Computed values

| formula | space group | expt. | method | remark | formation enthalpy [eV atom⁻¹] |
|---|---|---|---|---|---|
| Ti5Re3 | P4/mmm | - | r2SCAN+SOC | - | -0.3 |
| Ag2InGaSe4 | I-4 | - | PET-OMat-S (machine-learned potential) | - | -0.4 |
| Cu2PS4 | I-42m | - | LDA | doubtful: it includes the strain energy of another functional's geometry | -0.3 |
| Y4Si3GeO14 | Pm | - | SOGGA11 | doubtful: it includes the strain energy of another functional's geometry | -2.7 |
| RbAg3Se2 | P-3m1 | - | PET-MAD-S 1.6 (machine-learned potential) | - | -0.5 |
| CoMn | Pm-3m | - | MS-B86bl | - | -0.2 |
| Na2YAgI2Br4 | P1 | - | LDA | - | -1.6 |
| NiZrF6 | R-3 | - | r²SCAN | - | -3.4 |
| AlGa3SnAs2Se | Cm | - | PBEsol | - | -0.3 |
| MgMoAu2 | P4/mmm | - | PBEsol | - | -0.1 |
| BaPtSn3 | I4mm | - | PBEsol | - | -0.7 |
| CuGa4AlTe8 | P-42m | - | LDA | - | -0.3 |
| AuCu3-type YPd3 | - | formation enthalpy -316 kJ/mol, or -0.8188 eV/atom (direct synthesis calorimetry) | TM | - | -0.8 |
| In2Al2N3As | Pmm2 | - | HSE06 | - | -0.4 |
| Nb3Mn2Pd | P4/mmm | - | r²SCAN | - | 0.0 |
| Ba2SrHf2O7 | I4/mmm | - | MS2 | doubtful: it includes the strain energy of another functional's geometry | -3.4 |